- Sr₂Cu₂CdO₂Se₂ (space group I4/mmm): PBEsol volume per atom 18 Å³ per atom
- MnReIr₁₀ (space group C2/m): HSE06 heat of formation -0.1 eV atom⁻¹
- CdHgZn₃S₅ (space group R3m): PBEsol bulk modulus B0 69 GPa
- Ba₃La₄O₉ (space group R3): r2SCAN+D3(BJ) average electron effective mass 0.65 mₑ
- rock-salt ZnO (space group Fm-3m), +1.5% biaxial strain in the (110) plane, other dimensions held: r²SCAN strain energy per atom 5.802 meV atom⁻¹, half-trace of the in-plane stress tensor (compression negative) 6.091 GPa
- La₄Pd₃O₈ (space group I4/mmm): r2SCAN+SOC N(E) within ~0.4 eV of EF 0.148 states/eV per atom
- CsRbAu₂O₄ (space group Amm2): HSE06 lowest optical phonon frequency at Γ (imaginary shown as negative) 46.38 cm^-1
- TiRuAl2 (space group Fm-3m): HISS net magnetic moment μ 0.1 μ_B/atom
- DyTi₂Co₂ (space group I4/mmm), under uniaxial strain of -1.5% in the [100] direction: SevenNet-0 (machine-learned potential) (remark: doubtful: it relaxed to a cell whose proportions differ from the given one's by over 8%) strain energy per atom 1.064 meV atom⁻¹, uniaxial stress σ (positive in tension) -1.350 GPa
- Cs3RbAu2AsP (space group Pm): r²SCAN harmonic average of the effective mass of holes over crystal directions 1.085 mₑ
- Y₄ZnAl (space group P4/mmm): SCAN (remark: doubtful: it includes the strain energy of another functional's geometry) heat of formation -0.3 eV atom⁻¹
- CsAlC₂O₆ (space group R3̄): HSE06 heat of formation -2.0 eV atom⁻¹
- Ga2AlN2As (space group P3m1): r²SCAN resistivity ρ at 300 K 38 uOhm cm
- HgGaAlTe₃Se (space group P1): r2SCAN+D3(BJ) (remark: doubtful: it includes the strain energy of another functional's geometry) heat of formation -0.5 eV atom⁻¹
- NaH3N3C3O3Cl (space group R3m), -2.25% biaxial strain in the (0001) plane, other dimensions held: HISS calculated minimum direct energy gap 7.347 eV
- Ag₂ScSn (space group P4/mmm): PBEsol resistivity ρ at 300 K 16 uOhm cm
- La₆Sb₂Bi₃As (space group C2): PBEsol volume per atom 34 Å³ per atom
- cubic double perovskite Ba₂MgReO₆: PBEsol ρ_calc 7.420 g/cm^3, mean nearest-neighbour (NN) spacing 2.131 Å, length of lattice vector a 8.043 Å, average distance from the Re site to its 6 nearest neighbors 1.933 Å; vs measured: a = 8.08 Å (295 K)
- Sn2S3Se (space group P-1), +0.8% biaxial strain in the (100) plane: CHGNet 0.3.0+D3(BJ) (machine-learned potential) (remark: without LO-TO splitting) maximum zone-center phonon frequency (no LO-TO splitting) 279 cm^-1
- SrCuSb (space group P-6m2), on the lattice of SrPtSb: TM N(E) within ~0.2 eV of EF 0.241 states/eV per atom, average Fermi velocity 3.613 10⁵ m/s
- orthorhombic VIr, under uniaxial strain of -1.5% in the [100] direction: HSEsol volume per atom 13 Å³ per atom; vs measured: unstrained VIr (Cmmm): volume = 13.67 Å³/atom (diffraction)
- LuScZnIn (space group I4/mmm), -1.5% biaxial strain parallel to (110): r²SCAN lowest optical phonon frequency at Γ (imaginary shown as negative) 69.37 cm^-1
- In3AlN4 (space group R-3m): LDA calculated Eg 0.9 eV
- LiLa₂AuO₂Se₂ (space group P4̄m2): MACE-MPA-0 (machine-learned potential) lowest optical phonon frequency at Γ (imaginary shown as negative) 23.84 cm^-1
- SrCoF6 (space group R-3m), +0.75% uniaxial strain along [1-100]: PBEsol (remark: doubtful) volume per atom 12 Å³ per atom
- HfZrZnIn (space group I4/mmm): HSE06 vL (polycrystal) 3.927 km s⁻¹, polycrystalline shear wave velocity 1.813 km s⁻¹, Debye temperature from elastic wave velocities 224.1 K
- As₂S₃ (space group Pmn2₁), cell parameters taken from P₂S₃: optB86b-vdW calculated minimum direct energy gap 1.074 eV; vs measured: unstrained As2S3 (phase not stated): smallest direct gap = 2.8 eV (single crystal, absorption)
- Al₃RhGa₂ (space group Immm): MACE-MPA-0 (machine-learned potential) (remark: without LO-TO splitting) maximum zone-center phonon frequency (no LO-TO splitting) 317 cm^-1
- CaGeSe₂ (space group Pm): DD-PBE0 calculated Eg 1.0 eV
- GaPTe₂Se₂ (space group P1): r²SCAN (remark: doubtful) harmonic average of the effective mass of holes over crystal directions 0.688 mₑ
- GaAlS2Se (space group Cm), +1.2% uniaxial strain along [010]: evGW@r2SCAN calculated Eg 3.8 eV
- RhAl₅ (space group P6̄2m): MS1 N(E) within ~0.2 eV of EF 0.543 states/eV per atom